rev-vdW-DF2 gives Ti₂AuH₂ (#139) a density of 8.98 g/cm³, a formation energy ΔE_cp relative to the most competing phases of 40 meV atom⁻¹ and a density of states at the Fermi level of 0.93 per eV per atom.
r2SCAN+U gives FeAlF₆ (#225) a density of 3.15 g/cm³.
r2SCAN+D4 gives YBr (yttrium monobromide) (#166) a maximum on-site magnetic moment of 0.30 μ_B, a magnetization of 0.16 T, an absolute DOS spin polarization at E_F of 78 % and a FM stabilisation energy against the most favourable competing order of 1 meV per magnetic atom.
r2SCAN+U gives Cu₂CoO₄ (#160) a magnetization M of 0.57 μB/atom.
r2SCAN predicts that the (110) facet of Heusler YAu₂In has an electron work function of 3.93 eV.
r2SCAN gives tetragonal rutile vanadium dioxide a ΔH_f of -2.62 eV per atom. As measured, it has a formation enthalpy of -713 kJ/mol, or -2.46 eV/atom (tetragonal).
HSE06 gives CaNbO2N (Pmc21) a magnetization M of 0.00 μB/atom.
r2SCAN gives ZrTa2Os2Ir (Cmmm) a magnetization M of 0.00 μB/atom.
LDA gives SrPb₂(PF₆)F₅ (#1) a ΔH_f of -2.98 eV per atom.
r2SCAN+rVV10 predicts that La₂Ni₂Se (#166) has a ΔH_f of -1.05 eV per atom.
r2SCAN gives BiB₃O₆ (bismuth triborate) (#146) a volume per atom of 8.6 Å^3/atom. Experimentally, BiB3O6 (C2) has a volume of 11.13 Å³/atom (diffraction).
r2SCAN+rVV10 gives CsFeSnS₃ (#69) a ΔH_f of -0.86 eV per atom.
r2SCAN predicts that Ca2ZrGeN4 (I-4) has a volume per atom of 14.8 Å^3/atom.
PBE predicts that LiEuAs (#62) has a magnetization M of 2.33 μB/atom.
PBE gives LiFe2F6 (C2/m) a volume per atom of 11.9 Å^3/atom. Measurements on LiFe2F6 (P42nm) find a volume of 11.34 Å³/atom (diffraction).
r2SCAN gives perovskite thallium manganese fluoride a density of 6.94 g/cm³, a formation energy ΔE_cp relative to the most competing phases of -25 meV atom⁻¹ and a cohesive energy of 4.13 eV per atom. As measured, TlMnF3 (Pm-3m) has a density of 6.79 g/cm³ (cubic perovskite).
HSE06 gives LiBaBr₃ (#63) a calculated energy band gap of 5.17 eV.
r2SCAN+U predicts that LiMg₂FeO₄ (#139) has a shear modulus G of 118 GPa and a tensile modulus of 283 GPa.
PET-OMat, anharmonic (SCPH), on a structure that the potential relaxed and DFT didn't predicts that YCoNi₄ (#191) (temperature: 300) has a lowest static phonon frequency in the supercell at 300 K (SCPH, machine-learned potential) of 58 1/cm, a lowest cell-doubling ω_static (SCPH, 300 K, MLIP) of 59 1/cm, an anharmonicity measure σ including zero-point motion at 300 K from SCPH with a machine-learned potential of 0.19, a vibrational free energy at 300 K from SCPH with a machine-learned potential of -15.0 meV atom⁻¹ and an onset temperature of phonon stability (SCPH, ML potential) of 0.0 K.
DD-r2SCANH gives V₂O₅ (vanadium pentoxide) (#12) a calculated energy band gap of 4.10 eV. In experiments on V2O5 (Pmmn), the band gap is 2.34 eV.
PBE gives cadmium chromium sulfide thiospinel a density of 4.18 g/cm³, a formation energy ΔE_cp relative to the most competing phases of -8 meV atom⁻¹ and a cohesive energy of 3.75 eV per atom. In experiments on it, the density is 4.23 g/cm³ (spinel).
r2SCAN gives NaP (sodium monophosphide) (#20) a density of 1.85 g/cm³, a formation energy ΔE_cp relative to the most competing phases of 62 meV atom⁻¹ and a cohesive energy of 2.68 eV per atom.
HSE06 predicts that cubic perovskite TlMnCl3 (Pm-3m) has a maximum on-site magnetic moment of 4.47 μ_B, a magnetization of 0.00 T and a FM stabilisation energy against the most favourable competing order of -44 meV per magnetic atom. Experimentally, TlMnCl3 (phase not stated) has an ordered moment of 4.7 μB (for Mn, 77 K).
PBEsol+DMFT at 600 K with a fixed double counting, paramagnetic gives FeNi3Si2 (P-3m1) (double counting: fixed, kelvin: 600) an E_g (DMFT, paramagnetic) of 0.0 eV, a mass renormalisation factor within DMFT of 1.8, a Sommerfeld coefficient γ per formula unit from DMFT of 22.8 mJ/(mol K²), a largest long-time local moment (z component, paramagnetic DMFT) of 0.8 μ_B and a maximum root-mean-square z component of the instantaneous local moment in DMFT of 1.88 μ_B.
HSE06 predicts that HgI2 (R-3m) has a calculated minimum vertical gap between the valence and conduction bands of 2.87 eV. When HgI2 (P42/nmc) is measured, the band gap is 2.15 eV (298 K, direct).
HSE06 gives K2LiScF6 (R-3m) a ΔH_f of -3.47 eV per atom.
PBE gives LiCoAl2 (P42/mnm) a density of 3.27 g/cm³, a cohesive energy of 3.64 eV per atom and a density of states at the Fermi level of 0.59 per eV per atom.
r2SCANh predicts that Ra2AcNbO6 (C2/m) has a calculated minimum vertical gap between the valence and conduction bands of 4.43 eV, a density of 8.36 g/cm³ and a formation energy ΔE_cp relative to the most competing phases of 0 meV atom⁻¹.
HSE06 predicts that CdI2-type magnesium iodide has a calculated minimum vertical gap between the valence and conduction bands of 4.74 eV.
PBE predicts that LiMn₆Ga₂Ge₄ (#191) has a maximum on-site magnetic moment of 2.20 μ_B, a magnetization of 0.81 T, an absolute DOS spin polarization at E_F of 2 % and a FM stabilisation energy against the most favourable competing order of 7 meV per magnetic atom.
HSEsol predicts that KCuCd₃S₄ (#160) has a ΔH_f of -0.79 eV per atom.
HSE06 gives Rb₂MoSe₄ (#62) a calculated energy band gap of 1.57 eV.